Q: What does optPBE-vdW give for Al1 Cu1 Ti1 [Amm2, orthorhombic]?
A: The density of states within about 0.4 eV of the Fermi level is 0.812 states/eV per atom, the spin polarisation near the Fermi level is -5.85 % and the largest spin moment on one atom is 0.847 μB.

Q: What does r²SCAN+rVV10 give for a neutral Sc-on-Al antisite (site 2 of 2) in ScIn2Al2N5 [Cm] (30-atom cell, from the pure elements)?
A: The formation energy is -1.84 eV.

Experiment gives HFeO2 (Pmn21) a volume of 8.19 Å³/atom (diffraction).
Q: What does r2SCAN meta-GGA give for epsilon-HFeO2?
A: The volume is 8.4 Å³ per atom.

Q: What does r²SCAN+SOC give for Hf2 Ni12 Si7 [P-3, trigonal]?
A: The density of states within about 0.4 eV of the Fermi level is 0.473 states/eV per atom.